DFT results

[PET-MAD-S 1.6 (machine-learned potential)] stannite copper cadmium tin selenide (space group I-42m, tetragonal), +4.5% uniaxial strain along [001], other dimensions held: elastic strain energy = 11.13 meV atom⁻¹, uniaxial stress (tension positive) = 3.143 GPa
[HISS] LaCuAl3 (space group I4mm, tetragonal): density of states within about 0.2 eV of the Fermi energy = 0.212 states/eV per atom
[PBEsol+D3(BJ)] Sn3S2Se4 (space group P3m1), +0.5% uniaxial strain along [0001]: calculated E_gap = 0.62 eV
[LDA] NaCaP (space group P-62m): electron effective mass m* = 0.29 m0
[HSE06] BaAlGaTe4 (space group P-42m): calculated E_gap = 1.73 eV
[r2SCAN] Al3PSb2 (space group P3m1, trigonal) (remark: without LO-TO splitting): highest optical phonon frequency at Γ = 438 cm⁻¹
[r2SCAN] TiV2O4 (space group Imma, orthorhombic): formation energy = -2.77 eV/atom
[MS-PBEl] Na2AcYS4 (space group P2/m, monoclinic), at 1.5 GPa: calculated direct gap Eg,dir = 2.917 eV
[LDA] Y6BiO12 (space group R-3, rhombohedral): formation energy = -3.41 eV/atom
[HSE12] LaInSe2 (space group P21/m, monoclinic): calculated E_gap = 1.75 eV
[HSE06] tetragonal yttrium disilicide, +3% biaxial strain in the (110) plane: calculated E_gap = 0.00 eV [measured: unstrained YSi2 (phase not stated): band gap = 0 eV (metallic, no gap)]
[PBEsol] BaMg2In2 (space group I4/mmm, tetragonal): mean atomic volume = 29.0 A^3/atom
[PBEsol] ZrAgAl (space group P-6m2, hexagonal), +1.5% uniaxial strain along [0001]: density of states within about 0.2 eV of the Fermi energy = 0.674 states/eV per atom, mean carrier speed at the Fermi energy = 3.685 10⁵ m/s, elastic strain energy = 0.661 meV atom⁻¹, uniaxial stress (tension positive) = 1.252 GPa
[LAK] ordered Ga0.75Al0.25P0.25As0.75 (space group Amm2, orthorhombic), -0.75% biaxial strain in the (001) plane: mean atomic volume = 22.9 A^3/atom
[BLYP] ordered Cd0.5Zn1.5SnO4 (space group R-3m, rhombohedral) (remark: doubtful): hole effective mass mh* harmonically averaged over directions = 1.633 m0
[WC] TaRuIrCu (space group Pmmm, orthorhombic): density of states within about 0.2 eV of the Fermi energy = 0.907 states/eV per atom, mean carrier speed at the Fermi energy = 2.779 10⁵ m/s
[PET-OMAD-S (machine-learned potential)] pyrite palladium diselenide, +2.25% biaxial strain in the (001) plane: mean atomic volume = 19.7 A^3/atom [measured: unstrained PdSe2 (Pbca): volume = 21.20 Å³/atom (diffraction)]
[PBEsol] ordered Cd0.25Hg0.75Te (space group P-43m, cubic): mean atomic volume = 34.4 A^3/atom
[HSE06] Ag3AuTeSe (space group R3), +1.6% biaxial strain in the (0001) plane: calculated direct gap Eg,dir = 1.565 eV, elastic strain energy = 3.022 meV atom⁻¹, direction-averaged in-plane stress σip (positive for tension) = 1.182 GPa
[r2SCAN] BaRhAsO6 (space group P312): formation energy = -1.62 eV/atom
[G0W0+BSE] Cs3TlF4 (space group R3m, rhombohedral), +1% biaxial strain in the (0001) plane: binding energy Eb of the lowest-energy direct exciton = 1.635 eV, lowest bright exciton energy = 5.685 eV, n at 589 nm including e–h interaction = 1.658
[r2SCAN+rVV10] ordered Sr0.5Ca0.5TiF5 (space group C2, monoclinic): formation energy = -3.93 eV/atom
[PBEsol] Ga2Sb (space group P63/mmc), +2.4% uniaxial strain along [0001] (remark: doubtful): elastic strain energy = 2.764 meV atom⁻¹
[HSE06] L12 AuNi3: formation energy = 0.11 eV/atom
[PBEsol] Au2In2Sb (space group P-3m1), -1.5% uniaxial strain along [11-20] (remark: doubtful: a reported test of magnetic order or of stability may not show what is said of it): elastic strain energy = -0.506 meV atom⁻¹
[PBEsol] cobalt monosilicide (space group Pnma, orthorhombic) (remark: without LO-TO splitting): highest optical phonon frequency at Γ = 466 cm⁻¹ [measured: CoSi (P213): highest zone-centre phonon = 420 cm⁻¹ (single crystal, infrared reflectivity)]
[PBEsol] Cu2Al7 (space group P-31m, trigonal) (remark: doubtful): electron-phonon resistivity at 300 K = 5.9 micro-ohm cm
[PET-MAD-S 1.6 (machine-learned potential)] VTaGe4 (space group C2/m), at 20 GPa (remark: without LO-TO splitting): highest optical phonon frequency at Γ = 320 cm⁻¹
[r2SCAN+rVV10] ordered Sc0.25Ga0.25Al0.5N (space group Pmm2, orthorhombic), +2% biaxial strain in the (001) plane: calculated E_gap = 3.07 eV
[PET-OMAD-S (machine-learned potential)] LaIrGe3 (space group I4mm, tetragonal): minimum optical phonon frequency ω_min at the Γ point (imaginary modes negative) = 74.62 cm⁻¹
[MACE-MPA-0+D3(BJ) (machine-learned potential)] Ba2CN2BrI (space group Cm, monoclinic): minimum optical phonon frequency ω_min at the Γ point (imaginary modes negative) = 51.62 cm⁻¹
[PBEsol] ordered Mg0.25Cd0.75Te (space group P3m1, trigonal), +2% uniaxial strain along [1-100], other dimensions held: calculated direct gap Eg,dir = 0.881 eV